According to DFT-PBEsol, Mg4SSe2Te (I-42m) has a formation energy of -1.2 eV/atom.

At the RPA@r2SCAN level, PbSnS2 (Amm2) shows a formation energy of -0.6 eV/atom.

According to DFT-HSE06, Ba2PbS3 (P-3m1) (P-3m1 ordering, 17% unlike pairs) has a formation energy of -1.7 eV/atom.

According to DFT-PBEsol, VCu3 (P63/mmc) (remark: not the ground state) has a formation energy of 0.2 eV/atom.

According to WC, HfTiO4 (P4/nmm) (remark: doubtful: it includes the strain energy of another functional's geometry) has a formation energy of -3.3 eV/atom. In the lab, HfTiO4 (orthorhombic alpha-PbO2 type, disordered, Pbcn) shows a formation enthalpy of -2034 kJ/mol (powder, 298 K, oxide-melt solution calorimetry with tabulated oxide enthalpies).

According to DFT-r2SCAN, CaVO2 (C2/m) has a formation energy of -2.7 eV/atom.

According to r2SCAN+D3(BJ), Zr3S2Se2Te2 (P3m1) (P3m1 ordering, 18% unlike pairs) has a formation energy of -1.3 eV/atom.

At the DFT-r2SCAN level, W3Cr2 (P4/mmm) shows a formation energy of 0.2 eV/atom.

At the MACE-MPA-0 (machine-learned potential) level, Sn2Ge5Se7 (R-3m) shows a formation energy of -0.3 eV/atom.

According to PET-OMAD-S (machine-learned potential), AuNbN2 (R-3m) has a formation energy of -0.5 eV/atom.

At the rev-vdW-DF2 level, cinnabar (HgS) shows a formation energy of -0.2 eV/atom. Experimentally, it has a formation enthalpy of -58.2 kJ/mol (α (cinnabar), 298 K).

According to DFT-HSE06, Mg2TiS4 (P-3m1) (remark: doubtful: it includes the strain energy of another functional's geometry) has a formation energy of -1.4 eV/atom.

At the vdW-DF3-opt2 level, Mg2Pd5P2 (P4/mmm) (remark: doubtful: it includes the strain energy of another functional's geometry) shows a formation energy of -0.6 eV/atom.

According to DFT-HSE06, Fr3CuAg2As2 (C2/m) has a formation energy of -0.3 eV/atom.

According to DFT-PBEsol, BaZnHgGa2 (Imm2) has a formation energy of -0.4 eV/atom.

At the DFT-PBEsol level, PbSnBeSe3 (I4mm) shows a formation energy of -0.3 eV/atom.